Computed values

v2-sregTM predicts that TaCoCu2 (space group Pmmn, no. 59) has a DOS within ~0.4 eV of E_F of 0.509 states/eV per atom.
LDA predicts that 1T-tantalum disulfide has a DOS within ~0.4 eV of E_F of 0.433 states/eV per atom.
GGA-PBEsol gives Li2MnBr2Cl2 (space group Cmmm, no. 65) (superlattice, 1/1 stacking) a calculated bandgap of 1.6 eV.
PET-MAD-S 1.6 (machine-learned potential) predicts that NbAs (space group I41md) has an incompressibility of 155 GPa. As measured, it has a bulk modulus of 179.6 GPa (tetragonal, powder, 300 K, high-pressure XRD).
HSE gives TiNi4 (space group R-3m, no. 166) (remark: doubtful: the cell isn't fully relaxed) a volume of 12 Å3/atom.
r²SCAN predicts that Sr2CuBi (space group Fm-3m) (remark: doubtful: the gap is so narrow that the bands may be inverted) has a harmonic average of the effective mass of holes over crystal directions of 0.099 m0.
WC predicts that Cu2C2N2SeS (space group P3m1, no. 156) (superlattice, 1/1 stacking) (remark: doubtful: it includes the strain energy of another functional's geometry) has an E_form of 0.3 eV/atom.
r²SCAN gives MoSe2F (space group R-3m, no. 166) a ρ of 5.969 g/cm³, an average nearest-neighbour interatomic distance of 2.317 Å, a lattice constant a of 3.355 Å, a c lattice constant of 23.37 Å and an average distance from Se to the nearest atom of 2.240 Å.
r²SCAN predicts that NaCuMnTe2 (space group P3m1, no. 156) has an E_form of -0.6 eV/atom.
r²SCAN predicts that Ti2Sb (space group P63/mmc, no. 194) has an E_form of -0.4 eV/atom.
revTPSS predicts that YSe2 (space group Immm) has an E_form of -1.7 eV/atom.
HSE12 gives CuAl2-type dichromium boride a calculated bandgap of 0.0 eV. Experimentally, Cr2B (I4/mcm) has a band gap of 0 eV (tetragonal, metallic, no gap).
HLE17 predicts that Y2PdAl (space group Amm2, no. 38) has a calculated bandgap of 0.0 eV.
v2-sregTM predicts that FeRhPt (space group I4mm, no. 107) (remark: not the ground state) has a magnetization M of 1.1 Bohr magnetons per atom.
GGA-PBEsol gives Co2PtPdCuSi (space group Pmm2, no. 25) (superlattice, 1/1 stacking) a magnetization M of 0.4 Bohr magnetons per atom.
MACE-MPA-0 (machine-learned potential) predicts that rock-salt indium arsenide (space group Fm-3m, no. 225) has a volume of 23 Å3/atom. When InAs (F-43m) is measured, the volume is 27.79 Å³/atom (diffraction).
B3LYP predicts that Ga4Se4TeS (space group Imm2, no. 44) (superlattice, 1/1 stacking) has an energy at which optical absorption first reaches 10 per micrometre of 3.678 eV, a 589 nm reflectivity of 18.56 %, an index of refraction at 589 nm of 2.514, a k (589 nm) of 0.000, an index of refraction at 193 nm of 2.539 and a k (193 nm) of 1.782.
BEEF-vdW predicts that Y3TiO (space group Pm-3m, no. 221) (remark: doubtful: the run may have ended in a false, metastable or unconverged electronic or spin state) has a magnetization M of 0.0 Bohr magnetons per atom.
GGA-PBEsol gives ZrSnSi2O8 (space group P2/c, no. 13) (superlattice, 2/2 stacking) a harmonic average of the effective mass of holes over crystal directions of 2.758 m0 and a median energy of optical transitions of 9.271 eV.
r²SCAN+rVV10 predicts that Ti2Ta2Ru2Co3Ni3 (space group R3m, no. 160) (superlattice, 1/1 stacking) has a DOS within ~0.4 eV of E_F of 1.257 states/eV per atom.
GGA-PBEsol gives Y2InGaC2O2 (space group P3m1, no. 156) (superlattice, 2/2 stacking) an E_form of -1.3 eV/atom.
r²SCAN+D3(BJ) predicts that HfVTe4 (space group P-3m1, no. 164) (superlattice, 1/1 stacking) has an E_form of -0.7 eV/atom.
PET-OMAD-S (machine-learned potential) predicts that BaCaSi4 (space group P6/mmm, no. 191) (superlattice, 2/2 stacking) has a volume of 22 Å3/atom.
r²SCAN predicts that FeRuN4 (space group P2/m, no. 10) (superlattice, 1/1 stacking) has an average distance between Ru and its 6 nearest neighbours of 2.056 Å and an average distance between Fe and its 6 nearest neighbours of 1.992 Å.